Task: estimate the DFT-HSE06 result for WMo<sub>2</sub>Ta in P4/mmm, no. 123 (remark: doubtful: it includes the strain energy of another functional's geometry).
Answer: enthalpy of formation -0.15 eV atom⁻¹

Q: What does DFT-r2SCAN give for FeC2 in Immm?
A: The D(E) averaged from about 0.4 eV below to about 0.4 eV above E<sub>F</sub> is 0.159 states/eV per atom and the highest Γ-point phonon frequency of the simulation cell is 1434 1/cm.

Q: What does r2SCAN+rVV10 give for face-centered cubic gold (+1.5% biaxial strain in the (111) plane)?
A: The atomic volume is 17.5 A^3/atom.
Measurements on unstrained Au (Fm-3m) find a volume of 16.96 Å³/atom (diffraction).

Q: What does DFT-PBEsol give for MoSn<sub>2</sub> in I4/mcm, no. 140?
A: The D(E) averaged from about 0.2 eV below to about 0.2 eV above E<sub>F</sub> is 0.489 states/eV per atom, the arithmetic mean of the Voigt and Reuss shear moduli is 83.45 GPa, the E<sub>Hill</sub> is 206.4 GPa, the single-crystal elastic constant C11 is 241.0 GPa, the single-crystal elastic constant C12 is 61.40 GPa and the single-crystal elastic constant C13 is 78.30 GPa.

Task: estimate the DFT (LDA) result for wurtzite zinc monoxide in P6<sub>3</sub>mc, no. 186.
Answer: atomic volume 11.4 A^3/atom
In the lab, it shows a volume of 11.90 Å³/atom (298 K, diffraction).

Q: What does PET-OMAD-S (machine-learned potential) give for WMoSiGe<sub>3</sub> in Cm, no. 8?
A: The enthalpy of formation is -0.22 eV atom⁻¹.

Q: What does rVV10 give for AlAsSe<sub>3</sub> in C2/m, no. 12?
A: The calculated smallest direct gap is 0.601 eV.

Task: estimate the DFT-HSE06 result for Nb3C2As in P63/mmc.
Answer: enthalpy of formation -0.71 eV atom⁻¹

Task: estimate the WC result for Rb<sub>3</sub>GaF<sub>6</sub> in P-1, no. 2 (remark: doubtful: it includes the strain energy of another functional's geometry).
Answer: enthalpy of formation -2.93 eV atom⁻¹

Q: What does DFT-HSE06 give for Co<sub>2</sub>Ga<sub>3</sub> in P-3m1, no. 164?
A: The D(E) averaged from about 0.2 eV below to about 0.2 eV above E<sub>F</sub> is 0.599 states/eV per atom, the arithmetic mean of the Voigt and Reuss shear moduli is 70.60 GPa, the E<sub>Hill</sub> is 184.4 GPa, the single-crystal elastic constant C11 is 259.8 GPa, the single-crystal elastic constant C12 is 118.9 GPa and the single-crystal elastic constant C13 is 84.63 GPa.

Task: estimate the DFT (LDA) result for MgRh<sub>2</sub>NiC in P4/mmm, no. 123.
Answer: atomic volume 12.0 A^3/atom

Q: What does AM05 give for MgCdPt<sub>2</sub>O<sub>6</sub> in R3, no. 146 (on the lattice of MgZnPt2O6)?
A: The calculated band gap is 1.08 eV.

Q: What does DFT-PBEsol give for SrCaCdS<sub>3</sub> in C2/c, no. 15 (on the lattice of SrCaMgS3)?
A: The mean NN distance is 2.736 Å and the avg. NN distance at the Cd site (6 neighbors) is 2.755 Å.

Task: estimate the DFT-PBEsol result for ordered Mg<sub>0.75</sub>Hg<sub>0.25</sub>S in Cmmm, no. 65 (remark: without LO-TO splitting).
Answer: highest Γ-point phonon frequency 320 1/cm

Task: estimate the DFT-HSE06 result for WNi<sub>3</sub> in Pm-3m, no. 221.
Answer: enthalpy of formation 0.28 eV atom⁻¹

Task: estimate the EAM (force field) result for Ag<sub>4</sub>Al<sub>3</sub> in Immm, no. 71 (+2% biaxial strain in the (001) plane, other dimensions held) (remark: doubtful: it relaxed to a cell whose proportions differ from the given one's by over 8%).
Answer: E<sub>strain</sub> 8.605 meV/atom and average in-plane stress (tensile positive) 3.712 GPa

Q: What does DFT-PBEsol give for NaLuO<sub>2</sub> in I4<sub>1</sub>/amd, no. 141?
A: The atomic volume is 12.7 A^3/atom.

Task: estimate the OFR2 result for Co<sub>2</sub>Si (dicobalt silicide) in Fm-3m, no. 225 (-1% biaxial strain in the (001) plane).
Answer: magnetic moment 0.12 μB/atom

Task: estimate the HISS result for A15 Mo<sub>3</sub>Sn (-1% biaxial strain in the (001) plane).
Answer: lowest optical-branch frequency at the BZ center (negative for an imaginary mode) 110.9 1/cm

Task: estimate the DFT-PBEsol result for Ti<sub>2</sub>Ga in I4/mmm, no. 139.
Answer: enthalpy of formation -0.38 eV atom⁻¹
When Ti2Ga (P63/mmc) is measured, the formation enthalpy is -117 kJ/mol, or -0.404 eV per atom (give or take 0.015, by high-temperature direct synthesis calorimetry).

Q: What does DFT-r2SCAN give for RbNaGa<sub>2</sub>Si<sub>2</sub> in P4mm, no. 99?
A: The atomic volume is 25.2 A^3/atom.

Task: estimate the vdW-DF3-opt2 result for Pb3SeTe2 in Immm (on the lattice of Ba3SeTe2).
Answer: calculated smallest direct gap 0.844 eV

Q: What does DFT-PBEsol give for Ti<sub>3</sub>NbAl<sub>4</sub> in Pm, no. 6?
A: The atomic volume is 16.0 A^3/atom.

Task: estimate the GW (G0W0@HSE06) result for BaPtSeO<sub>6</sub> in P312, no. 149 (on the lattice of BaPtTeO6).
Answer: calculated band gap 4.16 eV

Q: What does DFT-r2SCAN give for RuIn<sub>3</sub> in P4<sub>2</sub>/mnm, no. 136?
A: The lattice parameter a is 7.021 Å, the cell length c is 7.299 Å, the crystallographic density D<sub>x</sub> is 8.224 g/cm^3, the mean NN distance is 2.669 Å, the shortest In–neighbor distance in the first coordination shell is 2.652 Å and the longest In–X distance (X = first-shell neighbor) is 2.784 Å.
Experimentally, RuIn3 (P42/mnm) has a = 6.995, c = 7.236 Å (powder X-ray diffraction).

Q: What does vdW-DF2 give for MgIn<sub>2</sub>ZnF<sub>6</sub> in Fm-3m, no. 225?
A: The atomic volume is 14.9 A^3/atom.

Task: estimate the DFT-PBEsol result for WNb<sub>2</sub>Rh<sub>3</sub> in P4/mmm, no. 123.
Answer: lowest optical-branch frequency at the BZ center (negative for an imaginary mode) 80.37 1/cm

Q: What does DFT-PBEsol give for Na<sub>3</sub>H<sub>2</sub>F in P-3m1, no. 164 (remark: without LO-TO splitting)?
A: The highest Γ-point phonon frequency is 907 1/cm.

Task: estimate the DFT-r2SCAN result for hexagonal Mn<sub>3</sub>Ge in P6<sub>3</sub>/mmc, no. 194 (+1.6% biaxial strain in the (0001) plane).
Answer: lowest optical-branch frequency at the BZ center (negative for an imaginary mode) 105.0 1/cm

Task: estimate the DFT-r2SCAN result for MgBeZn<sub>2</sub>S<sub>4</sub> in R3m, no. 160.
Answer: atomic volume 19.0 A^3/atom

Task: estimate the DD-RSH-CAM result for wolframite-type InVO4 in P2/c (-3% biaxial strain in the (001) plane).
Answer: calculated smallest direct gap 3.941 eV

Task: estimate the DFT-HSE06 result for CaZrCo<sub>2</sub> in P4/mmm, no. 123 (on the lattice of CaZrIr2) (remark: doubtful; without LO-TO splitting).
Answer: highest Γ-point phonon frequency 210 1/cm